Computed values

[DFT (PBEsol)] VW2Si6 in #71: lattice parameter a = 3.184 Å, lattice constant b = 7.809 Å, lattice constant c = 9.522 Å, crystallographic density D_x = 8.236 g cm⁻³, mean nearest-neighbour distance = 2.569 Å, closest atom–atom distance = 2.548 Å
[DFT (r2SCAN)] Cu3SbTe4 in #31, Sn replacing Sb (Sn(Sb)), 1 in 4: lattice parameter a = 8.535 Å, lattice constant b = 7.358 Å, lattice constant c = 7.070 Å, ⟨d⟩ from the doped site to its 4 NNs = 2.800 Å, ΔV/V (per-atom volumes) = -0.367 %
[DFT (r2SCAN)] chalcopyrite ZnSnAs2: lattice parameter a = 5.862 Å, lattice constant c = 11.77 Å; vs experimental value: a = 5.85, c = 11.7 Å
[hybrid DFT (HSE06)] ScIn3AlN5 in Imm2: lattice parameter a = 3.429 Å, lattice constant b = 3.430 Å, lattice constant c = 23.99 Å, crystallographic density D_x = 5.724 g cm⁻³, mean nearest-neighbour distance = 2.074 Å, average distance d_avg from Sc to the 4 nearest atoms = 2.089 Å
[DFT (r2SCAN)] CrP4 in #15: lattice parameter a = 5.180 Å, lattice constant b = 10.71 Å, lattice constant c = 5.726 Å, crystallographic density D_x = 3.926 g cm⁻³, mean nearest-neighbour distance = 2.218 Å, lattice parameter β (conventional cell) = 110.5 °; vs experimental value: a = 5.192, b = 10.761, c = 5.77 Å (powder X-ray diffraction, on the paper's own axes)
[DFT (r2SCAN)] Ba3SiO in Pnma: lattice parameter a = 7.638 Å, lattice constant b = 10.75 Å, lattice constant c = 7.534 Å; vs experimental value: a = 7.581, b = 10.706, c = 7.543 Å (orthorhombic inverse perovskite, ceramic, 300 K, powder XRD, on the paper's own axes)
[DFT (r2SCAN)] Rh6SnSb in #225, As replacing Sn (As(Sn)), 1 in 4: lattice parameter a = 7.827 Å, ⟨d⟩ from the doped site to its 12 NNs = 2.734 Å, ΔV/V (per-atom volumes) = -0.889 %
[DFT (r2SCAN)] ordered Ta0.5Nb0.5 in #227: lattice parameter a = 6.611 Å
[DFT (r2SCAN)] Ba2IrPtGe in #129, Ga replacing Ge (Ga(Ge)), 25% Ga: lattice parameter a = 4.362 Å, lattice constant c = 15.19 Å, ⟨d⟩ from the doped site to its 4 NNs = 2.532 Å, ΔV/V (per-atom volumes) = 0.544 %
[DFT (r2SCAN)] InGa5N3As3 in #156, C replacing N (C(N)) (site 1 of 3), 1 in 12: lattice parameter a = 3.633 Å, lattice constant c = 18.26 Å, ⟨d⟩ from the doped site to its 4 NNs = 2.067 Å, ΔV/V (per-atom volumes) = 0.218 %
[DFT (PBEsol)] Ga7Te10 in #155, Cd replacing Te (Cd(Te)) (site 1 of 5), 1 in 20: lattice parameter a = 14.18 Å, lattice constant c = 17.52 Å, ⟨d⟩ from the doped site to its 3 NNs = 2.723 Å, ΔV/V (per-atom volumes) = -2.766 %
[DFT (r2SCAN)] BeP2 in #15, Al replacing P (Al(P)) (site 1 of 5), 1 in 16: lattice parameter a = 10.02 Å, lattice constant b = 10.23 Å, lattice constant c = 7.898 Å, ⟨d⟩ from the doped site to its 4 NNs = 2.364 Å, ΔV/V (per-atom volumes) = 2.057 %
[DFT (PBEsol)] Fe11Si5 in #221, Ir replacing Si (Ir(Si)) (site 3 of 3), 1 in 10: lattice parameter a = 5.531 Å, ⟨d⟩ from the doped site to its 8 NNs = 2.467 Å, ΔV/V (per-atom volumes) = 1.585 %
[DFT (r2SCAN)] half-Heusler TiNiSb, Pt replacing Ni (Pt(Ni)), 1 in 8: lattice parameter a = 5.952 Å, ⟨d⟩ from the doped site to its 8 NNs = 2.672 Å, ΔV/V (per-atom volumes) = 2.105 %
[DFT (r2SCAN)] Ta2Ru3In in #123: lattice parameter a = 3.180 Å, lattice constant c = 9.474 Å
[DFT (PBEsol)] Fe4GaAl5 in P4/mmm, Li substituting for Ga, 1 in 4: lattice parameter a = 2.886 Å, lattice constant c = 14.70 Å, ⟨d⟩ from the doped site to its 14 NNs = 2.834 Å, ΔV/V (per-atom volumes) = 0.007 %